Computed values

Compound & Symmetry & System & Theory & Result & experiment \\
\hline
SnSrSe2 & P4/mmm & - & AFQMC on cohesion (with the RPA's size correction) & E_coh (AFQMC) 3.98 eV atom⁻¹; correlation fraction of the cohesive energy (E_coh^corr/E_coh) 41 % & - \\
NbSn2SiS6 & C2 & - & r2SCAN+rVV10 & density 4.00 g/cc; formation energy with respect to competing phases 36 meV/atom; cohesion energy 4.48 eV atom⁻¹; density of states at the Fermi level 0.34 per eV per atom & - \\
Cu2Sb & R3m & nonmagnetic calculation & r2SCAN+rVV10 & cell volume per atom 17.6 Å³ per atom & Cu2Sb (P4/nmm): volume = 16.28 Å³/atom (diffraction) \\
rhombohedral As & - & start: HSE06 & G0W0@HSE06 with spin-orbit coupling & class margin from G₀W₀ quasiparticle energies 0.50 eV; E_inv (G0W0, negative for inverted bands) -2.09 eV; lasting inversion energy E_inv at the G_0W_0 level -0.50 eV & - \\
MnCo2Si & Imm2 & - & r2SCAN & largest local moment 3.18 Bohr magnetons; μ_0M 1.56 T; absolute value of the spin polarization at E_F 31 %; magnetic energy difference ΔE = E_other − E_FM (lowest-energy other order) 33 meV per magnetic atom & MnCo2Si (L21, Fm-3m): ordered moment = 3.6 μB (for Mn); MnCo2Si (full Heusler, Fm-3m): saturation magnetisation = 1.27 T \\
In3CuAs2Se2 & P-4m2 & - & HSE06 with spin-orbit coupling & difference between the direct and fundamental band gaps (HSE06+SOC) 0.00 eV; decrease in the HSE06 bandgap on including SOC 0.09 eV & - \\
ZrTiCr2SnGe & Pmc21 & double counting: fixed, bands: pbesol, kelvin: 600 & PBEsol+DMFT at 600 K with a fixed double counting & magnetic-ion character at the poorer band edge in DMFT, set to 0 if gapless or if a wide band determines the gap 0.00 % & - \\
SiB2O5 & P3121 & - & derived from the RPA on the volume (on r2SCAN's orbitals) & mass density ρ within the random phase approximation (RPA) 2.43 g/cc & - \\
Ba2NbMoO6 & Pm-3m & double counting: fixed, bands: r2scan, kelvin: 600 & r2SCAN+DMFT at 600 K with a fixed double counting & magnetic-ion character at the poorer band edge in DMFT, set to 0 if gapless or if a wide band determines the gap 0.00 % & - \\
BiAu3CaF2 & P4/nmm & - & r2SCAN & cell volume per atom 19.3 Å³ per atom & - \\
Fe(BF4)F & C2/c & - & r2SCAN+U & largest local moment 3.38 Bohr magnetons; μ_0M 0.00 T; magnetic energy difference ΔE = E_other − E_FM (lowest-energy other order) -19 meV per magnetic atom & - \\
SnMn3C & Pm-3m & - & r2SCAN & G 62 GPa; elastic modulus (E) 152 GPa & - \\
ScSbN & C2/m & - & r2SCAN+rVV10 & formation energy from the elements -1.46 eV atom⁻¹ & - \\
Ti4Cr2InGe & P-4m2 & - & r2SCAN & cell volume per atom 16.4 Å³ per atom & - \\
Ni2SrC2 & Cmmm & - & r2SCAN & formation energy from the elements 0.05 eV atom⁻¹ & - \\
Sr3RuO5 & Pnma & - & r2SCAN & cell volume per atom 15.6 Å³ per atom & - \\
YNiSb & F-43m & - & r2SCAN & relative energy of the ZrBeSi-type structure 91 meV/atom & - \\
AlHfBa & Pmmn & - & r2SCAN & formation energy from the elements -0.26 eV atom⁻¹ & - \\
WVScO7 & P-1 & - & r2SCAN+rVV10 & cell volume per atom 12.4 Å³ per atom & - \\
HfZn3 & Pm-3m & - & r2SCAN & G 37.5 GPa & - \\
Cd3InCr8AsSe3S12 & Pm & - & r2SCAN & formation energy with respect to competing phases 25 meV/atom & - \\
Tc2Bi2O7 & I-42d & - & r2SCAN & formation energy from the elements -1.52 eV atom⁻¹ & - \\
CrSi2 & I4/mmm & - & PBEsol & density 5.16 g/cc; formation energy with respect to competing phases -158 meV/atom; density of states at the Fermi level 0.10 per eV per atom & CrSi2 (P6222): density = 5 g/cm³ (300 K) \\
Fe2CdTe4 & P21 & - & HSE06 & calculated VBM–CBM gap 1.42 eV & - \\
Sn4Zn3Ir2Sc4 & P-43m & - & r2SCAN+rVV10 & cell volume per atom 19.9 Å³ per atom & - \\
PdMnGe2 & Pmc21 & - & r2SCAN & formation energy from the elements -0.26 eV atom⁻¹ & - \\
RhSbO4 & I41md & - & r2SCANh & total magnetic moment per atom 0.00 μB/atom & - \\
PtMnMgCuSe4 & P-3m1 & - & r2SCAN+rVV10 & cell volume per atom 19.2 Å³ per atom & - \\
NiF2 & Pbcn & (1 1 0) face & r2SCAN+rVV10 & ionization energy 7.19 eV & - \\
SnC & P-3m1 & - & r2SCAN+rVV10 & density 4.70 g/cc; formation energy with respect to competing phases 278 meV/atom; cohesion energy 5.31 eV atom⁻¹; density of states at the Fermi level 0.45 per eV per atom & - \\
HfInAg3O5 & Cc & - & r2SCAN & density 7.77 g/cc; formation energy with respect to competing phases 37 meV/atom; cohesion energy 4.80 eV atom⁻¹ & - \\
NiV3Sb5 & C2/m & - & r2SCAN+rVV10 & density 7.58 g/cc; formation energy with respect to competing phases 73 meV/atom; cohesion energy 3.93 eV atom⁻¹; density of states at the Fermi level 0.43 per eV per atom & - \\